First-principles data

crystal & space group & case & experiment & functional & remark & result \\
\hline
ordered Ta0.25Nb0.75C & P-6m2 & - & - & PET-OMAD-S (machine-learned potential) & - & bulk modulus 234 GPa \\
MgPtTiO4 & Imma & - & - & DFT (PBE) & doubtful: it includes the strain energy of another functional's geometry & formation energy -1.94 eV per atom \\
GeSi5C6 & P3m1 & -3% biaxial strain in the (0001) plane & - & LAK & - & computed smallest direct gap 3.905 eV \\
α-CdSO4 & Pmn21 & +1% biaxial strain in the (100) plane & unstrained CdSO4 (Pmn21): volume 12.12 Å³/atom (diffraction) & PET-OMat-S (machine-learned potential) & - & volume 13.2 Å³ per atom \\
rutile TiO2 & P42/mnm & +1% biaxial strain in the (001) plane & unstrained TiO2 (P42/mnm): volume 10.38 Å³/atom (diffraction) & r2SCAN meta-GGA & - & volume 10.5 Å³ per atom \\
La2SnN2S2 & P-6m2 & - & - & PET-MAD-S 1.6 (machine-learned potential) & - & lowest optical phonon at the zone centre (negative if imaginary) 23.52 cm⁻¹ \\
CoPt2NiSi4 & Pm & +1.5% (001) biaxial strain & - & DFT (PBE) & - & volume 13.8 Å³ per atom \\
simple cubic Ge & Pm-3m & - & Ge (Fd-3m): volume 22.63 Å³/atom (298 K, diffraction) & SCAN & - & volume 19.2 Å³ per atom \\